First-principles data

Task: estimate the r2SCAN+rVV10 result for IMnTe (space group Pmmn, orthorhombic).
Answer: average Bader volume of Mn 12.8 Å³, average Bader volume of Te 35.8 Å³ and average Bader volume of I 41.2 Å³

Task: estimate the GW (G₀W₀@r2SCAN) result for barium bismuth tantalum oxide (Ba2BiTaO6) (space group C2/m, monoclinic).
Answer: calculated energy gap 3.86 eV
When Ba2BiTaO6 (R-3) is measured, the band gap is 3.2 eV (film, 40 nm, optical absorption).

Task: estimate the r²SCAN result for TiNb5Sb2 (space group P-4m2).
Answer: optical reflectivity R at 450 nm 55 %, optical reflectivity R at 550 nm 57 %, optical reflectivity R at 633 nm 56 % and optical reflectivity R at 650 nm 57 %

Q: What does r²SCAN give for indium niobium sulfide (InNb6S8) (space group P-3, trigonal)?
A: The occupied S 3p band center relative to the Fermi level is -4.58 eV.